Computed values

Q: What does r2SCANh give for clinocervantite (SbO2)?
A: The volume is 13 Å³ per atom.
When SbO2 (C2/c) is measured, the volume is 12.66 Å³/atom (diffraction).